DFT results

Calculations on Co2 Ni1 Ru2 Si10 in Cm with PBEsol yield a volume of 13 Å^3/atom. With optB88-vdW, we obtain for NbTiWSi6 in P2 a volume of 14 Å^3/atom. Measurements on Te (P3121) find a volume of 33.77 Å³/atom (diffraction). Calculations on Te-I with PBE+D3 yield a volume of 33 Å^3/atom. Calculations on ordered Mg0.2Cd0.2Hg0.6Se in Imm2 with PBEsol yield a volume of 28 Å^3/atom.